Simulation summary

Within LDA, rubidium tetrachlorocuprate in Cmce is found to have a polycrystalline shear modulus G of 10.7 GPa, a polycrystalline elastic modulus E of 28.8 GPa, a ν (polycrystalline) of 0.344, an elastic stiffness c11 of 50.5 GPa, an elastic stiffness c12 of 15.0 GPa and an elastic stiffness c13 of 23.0 GPa.
Within BEEF-vdW, lutetium nickel borocarbide in I4/mmm is found to have a polycrystalline shear modulus G of 71.9 GPa, a polycrystalline elastic modulus E of 191 GPa, a ν (polycrystalline) of 0.326, an elastic stiffness c11 of 266 GPa, an elastic stiffness c12 of 154 GPa and an elastic stiffness c13 of 125 GPa. When it is measured, the C11 is 293.9 GPa (77 K, ultrasonic phase method) and the C12 is 163.4 GPa (77 K, ultrasonic phase method).
Within OFR2, L10 NbIr is found to have a polycrystalline shear modulus G of 110 GPa, a polycrystalline elastic modulus E of 292 GPa, a ν (polycrystalline) of 0.326, an elastic stiffness c11 of 459 GPa, an elastic stiffness c12 of 153 GPa and an elastic stiffness c13 of 206 GPa. Experimentally, it has a Young's modulus of 268 GPa (L1_0).
Within PBEsol, scheelite-type CaMoO4 in I41/a is found to have a polycrystalline shear modulus G of 36.7 GPa, a polycrystalline elastic modulus E of 95.8 GPa, a ν (polycrystalline) of 0.304, an elastic stiffness c11 of 144 GPa, an elastic stiffness c12 of 64.2 GPa and an elastic stiffness c13 of 48.8 GPa. In the lab, it shows a shear modulus of 39.9 GPa (powellite, single crystal, 298 K, isotropic average), a Young's modulus of 103 GPa, a Poisson's ratio of 0.29, a C11 of 144.7 GPa (single crystal), a C12 of 64.8 GPa (single crystal, 293 K) and a C13 of 44.8 GPa (single crystal, 293 K).
Within r2SCANh, rhombohedral Sb in R-3m is found to have a polycrystalline shear modulus G of 25.2 GPa, a polycrystalline elastic modulus E of 60.8 GPa, a ν (polycrystalline) of 0.208, an elastic stiffness c11 of 100 GPa, an elastic stiffness c12 of 27.7 GPa and an elastic stiffness c13 of 19.9 GPa. Experimentally, Sb (R-3m) has a shear modulus of 19 GPa, a Young's modulus of 78 GPa (rhombohedral), a Poisson's ratio of 0.251, a C11 of 101 GPa (trigonal, single crystal, 298 K), a C12 of 34.5 GPa (single crystal, 295 K) and a C13 of 26.1 GPa (trigonal, single crystal, 293 K).
Within PBE+D3, bixbyite lutetia is found to have a polycrystalline shear modulus G of 69.7 GPa, a polycrystalline elastic modulus E of 182 GPa, a ν (polycrystalline) of 0.303, an elastic stiffness c11 of 233 GPa, an elastic stiffness c12 of 114 GPa and an elastic stiffness c13 of 114 GPa. Experiment gives it a shear modulus of 69.31 GPa (Mn2O3 type, polycrystal, 293 K, 96% dense, resonance), a Young's modulus of 178 GPa (ceramic) and a Poisson's ratio of 0.287 (polycrystal, 95.7% dense, 293 K, sonic resonance).
Within BLYP, calcite calcium carbonate is found to have a polycrystalline shear modulus G of 32.1 GPa, a polycrystalline elastic modulus E of 83.7 GPa, a ν (polycrystalline) of 0.304, an elastic stiffness c11 of 142 GPa, an elastic stiffness c12 of 53.4 GPa and an elastic stiffness c13 of 48.6 GPa. Measurements on it find a shear modulus of 32 GPa (295 K, Voigt-Reuss-Hill average of measured elastic constants), a Young's modulus of 88.3 GPa (polycrystal, pressed powder compact, 8 um particles, extrapolated to zero porosity, beam bending), a Poisson's ratio of 0.32 (calcite, isotropic polycrystalline average), a C11 of 137.4 GPa (calcite, single crystal, 298 K), a C12 of 57.9 GPa (calcite) and a C13 of 54.64 GPa (calcite, single crystal, 300 K).
perovskite neodymium scandate was studied in r2SCAN, where its polycrystalline shear modulus G equals 88.3 GPa, its polycrystalline elastic modulus E equals 227 GPa, its ν (polycrystalline) equals 0.283, its elastic stiffness c11 equals 288 GPa, its elastic stiffness c12 equals 116 GPa and its elastic stiffness c13 equals 130 GPa.
manganese bismuth telluride in R3̄m was studied in vdW-DF2, where its polycrystalline shear modulus G equals 11.7 GPa, its polycrystalline elastic modulus E equals 30.2 GPa, its ν (polycrystalline) equals 0.292, its elastic stiffness c11 equals 48.7 GPa, its elastic stiffness c12 equals 22.6 GPa and its elastic stiffness c13 equals 14.8 GPa.
tetragonal zircon BVO in I4₁/amd was studied in BLYP, where its polycrystalline shear modulus G equals 34.5 GPa, its polycrystalline elastic modulus E equals 92.9 GPa, its ν (polycrystalline) equals 0.345, its elastic stiffness c11 equals 160 GPa, its elastic stiffness c12 equals 36.3 GPa and its elastic stiffness c13 equals 76.7 GPa.
hafnium germanate in I4₁/a was studied in optB88-vdW, where its polycrystalline shear modulus G equals 96.8 GPa, its polycrystalline elastic modulus E equals 254 GPa, its ν (polycrystalline) equals 0.312, its elastic stiffness c11 equals 415 GPa, its elastic stiffness c12 equals 171 GPa and its elastic stiffness c13 equals 136 GPa.
Within rev-vdW-DF2, platinum in Fm3̄m is found to have a polycrystalline shear modulus G of 54.8 GPa, a polycrystalline elastic modulus E of 154 GPa, a ν (polycrystalline) of 0.403, an elastic stiffness c11 of 323 GPa, an elastic stiffness c12 of 234 GPa and an elastic stiffness c13 of 234 GPa. As measured, it has a shear modulus of 60.9 GPa (fcc, 298 K, annealed), a Young's modulus of 170 GPa (polycrystal, wire), a Poisson's ratio of 0.38 (293 K), a C11 of 347 GPa (fcc) and a C12 of 250.7 GPa (fcc, 298 K).
rock-salt potassium bromide was studied in r2SCAN, where its polycrystalline shear modulus G equals 8.67 GPa, its polycrystalline elastic modulus E equals 22.0 GPa, its ν (polycrystalline) equals 0.270, its elastic stiffness c11 equals 38.7 GPa, its elastic stiffness c12 equals 4.6 GPa and its elastic stiffness c13 equals 4.6 GPa. When it is measured, the shear modulus is 8 GPa (polycrystal, 97% dense), the Young's modulus is 27 GPa, the Poisson's ratio is 0.283 (rock salt, 298 K, Hill average of single-crystal constants, ultrasonic pulse), the C11 is 33.57 GPa (fcc, single crystal, 300 K, isothermal, converted from adiabatic, ultrasonic) and the C12 is 5.8 GPa (adiabatic).
Within optB88-vdW, hcp zinc in P6₃/mmc is found to have a polycrystalline shear modulus G of 34.0 GPa, a polycrystalline elastic modulus E of 85.7 GPa, a ν (polycrystalline) of 0.259, an elastic stiffness c11 of 175 GPa, an elastic stiffness c12 of 50.7 GPa and an elastic stiffness c13 of 35.7 GPa. As measured, it has a shear modulus of 38 GPa, a Young's modulus of 105 GPa (298 K), a Poisson's ratio of 0.24 (polycrystalline average), a C11 of 163 GPa (hcp, single crystal, 298 K), a C12 of 34.2 GPa (single crystal, 298 K, adiabatic) and a C13 of 50.1 GPa (single crystal, 298 K, adiabatic).
yttrium hexaboride in Pm3̄m was studied in rVV10, where its polycrystalline shear modulus G equals 78.1 GPa, its polycrystalline elastic modulus E equals 204 GPa, its ν (polycrystalline) equals 0.303, its elastic stiffness c11 equals 453 GPa, its elastic stiffness c12 equals 32.1 GPa and its elastic stiffness c13 equals 32.1 GPa. In experiments on YB6 (Pm-3m), the Young's modulus is 383 GPa.
Within rev-vdW-DF2, LiH in Fm-3m is found to have a polycrystalline shear modulus G of 42.9 GPa, a polycrystalline elastic modulus E of 91.8 GPa, a ν (polycrystalline) of 0.0692, an elastic stiffness c11 of 81.5 GPa, an elastic stiffness c12 of 12.6 GPa and an elastic stiffness c13 of 12.6 GPa. Measurements on it find a shear modulus of 35.9 GPa (polycrystal, 298 K, 6Li isotope, ultrasound), a Young's modulus of 76 GPa (polycrystal, 298 K, 7Li isotope, ultrasound), a Poisson's ratio of 0.106 (isotropic average of measured elastic constants), a C11 of 67.2 GPa (B1, single crystal, 298 K) and a C12 of 15.4 GPa (single crystal, 298 K, 7Li isotope, adiabatic).
chalcopyrite cadmium tin arsenide was studied in rev-vdW-DF2, where its polycrystalline shear modulus G equals 22.5 GPa, its polycrystalline elastic modulus E equals 58.7 GPa, its ν (polycrystalline) equals 0.304, its elastic stiffness c11 equals 69.4 GPa, its elastic stiffness c12 equals 40.4 GPa and its elastic stiffness c13 equals 40.5 GPa. Measurements on CdSnAs2 (I-42d) find a Young's modulus of 75 GPa.
Within optB88-vdW, chromium aluminum carbide MAX phase in P6₃/mmc is found to have a polycrystalline shear modulus G of 129 GPa, a polycrystalline elastic modulus E of 309 GPa, a ν (polycrystalline) of 0.204, an elastic stiffness c11 of 342 GPa, an elastic stiffness c12 of 71.6 GPa and an elastic stiffness c13 of 99.2 GPa. Measurements on it find a shear modulus of 105 GPa (polycrystal, ultrasonic speeds of sound), a Young's modulus of 282 GPa (polycrystal, parallel to compaction direction, sample density 4.94 g/cm3) and a Poisson's ratio of 0.2.
Within vdW-DF2, manganese aluminum oxide spinel in Fd3̄m is found to have a polycrystalline shear modulus G of 76.9 GPa, a polycrystalline elastic modulus E of 201 GPa, a ν (polycrystalline) of 0.304, an elastic stiffness c11 of 244 GPa, an elastic stiffness c12 of 134 GPa and an elastic stiffness c13 of 134 GPa. As measured, MnAl2O4 (Fd-3m) has a shear modulus of 88.7 GPa (single crystal, Brillouin scattering), a C11 of 271.3 GPa (single crystal, Brillouin scattering) and a C12 of 164.8 GPa (single crystal, Brillouin scattering).
Within HSEsol, LiCrGe2O6 in P21/c is found to have a polycrystalline shear modulus G of 65.7 GPa, a polycrystalline elastic modulus E of 166 GPa, a ν (polycrystalline) of 0.259, an elastic stiffness c11 of 209 GPa, an elastic stiffness c12 of 91.2 GPa and an elastic stiffness c13 of 73.1 GPa.
Within vdW-DF2, C15 ZrCr2 in Fd-3m is found to have a polycrystalline shear modulus G of 45.7 GPa, a polycrystalline elastic modulus E of 125 GPa, a ν (polycrystalline) of 0.373, an elastic stiffness c11 of 220 GPa, an elastic stiffness c12 of 137 GPa and an elastic stiffness c13 of 137 GPa.
Within RPBE, cubic cesium lead trichloride in Pm3̄m is found to have a polycrystalline shear modulus G of 8.67 GPa, a polycrystalline elastic modulus E of 22.5 GPa, a ν (polycrystalline) of 0.295, an elastic stiffness c11 of 39.1 GPa, an elastic stiffness c12 of 7.9 GPa and an elastic stiffness c13 of 7.9 GPa. In experiments on it, the shear modulus is 5.67 GPa (cubic perovskite, single crystal, 323 K, isotropic Hill average from single-crystal elastic constants, ultrasonic pulse) and the Poisson's ratio is 0.373 (cubic perovskite, single crystal, 323 K, isotropic Hill average from single-crystal elastic constants, ultrasonic pulse).
Within HSE06, perovskite potassium magnesium trifluoride is found to have a polycrystalline shear modulus G of 47.6 GPa, a polycrystalline elastic modulus E of 117 GPa, a ν (polycrystalline) of 0.233, an elastic stiffness c11 of 135 GPa, an elastic stiffness c12 of 42.1 GPa and an elastic stiffness c13 of 42.1 GPa. Measurements on it find a shear modulus of 47 GPa (cubic perovskite), a Poisson's ratio of 0.234 (cubic perovskite, 298 K, Hill average of single-crystal elastic constants, ultrasonic pulse), a C11 of 138 GPa and a C12 of 44.1 GPa (298 K, ultrasonic pulse superposition).
Within PBE, terbium tetraboride in P4/mbm is found to have a polycrystalline shear modulus G of 145 GPa, a polycrystalline elastic modulus E of 342 GPa, a ν (polycrystalline) of 0.184, an elastic stiffness c11 of 445 GPa, an elastic stiffness c12 of 78.8 GPa and an elastic stiffness c13 of 36.1 GPa.